Formula; Symmetry; System; Theory; Remark; Result; experimental value
Nb₂FeIr intermetallic; P4/mmm; in the Hf₂FeIr lattice; GGA-PBEsol; doubtful; "magnetocrystalline anisotropy (positive for an easy axis) 0.080 meV/atom; magnetocrystalline anisotropy per volume (positive for an easy axis) 0.796 MJ/m³"; -
Pd7Al3; C2/m; -2.4% biaxial strain in the (010) plane; GGA-PBEsol; -; volume 14 Å³ per atom; -
CuCo₂Al₃ intermetallic; I4/mmm; -; r²SCAN; -; bulk modulus 176 GPa; -
Cd2FeHgTe4; Pmm2; +2.25% uniaxial strain along [010], other dimensions held; HSE; -; computed band gap 1.4 eV; -
HfZr2CoNi2Al3; Amm2; -1% biaxial strain in the (001) plane; HSE; -; computed band gap 0.0 eV; -
V₂Cu₃Ni₃ intermetallic; Pmmm; +3.6% strain applied along the [010] axis; PET-OMat-S (machine-learned potential); doubtful: it relaxed to a cell whose proportions differ from the given one's by over 8%; volume 12 Å³ per atom; -
cesium gallium telluride (CsGaTe₂); Ama2; under +1.5% shear between [100] and [001]; PET-MAD-S 1.6 (machine-learned potential); -; "energy relative to the unstrained cell 0.083 meV/atom; shear stress 0.029 GPa"; -
Nb2NiAl3; P63/mmc; -1.2% biaxial strain in the (10-10) plane; r²SCAN; -; volume 14 Å³ per atom; -
Ti₉Al₃CN₂; P-3m1; -; MACE-MPA-0 (machine-learned potential); -; volume 14 Å³ per atom; -
C₄H₈N₂S₂; C2/c; at a pressure of 4 GPa; PET-MAD-S 1.6+D3(BJ) (machine-learned potential); -; volume 8 Å³ per atom; C4H8N2S2 (C2/c) at ambient pressure: volume = 9.57 Å³/atom (273 K, diffraction)
InB3N4; Amm2; -; RPA@r2SCAN; -; formation energy -0.4 eV per atom; -
FePt3Cu2; P4/mmm; -; HSE12s; -; computed band gap 0.0 eV; -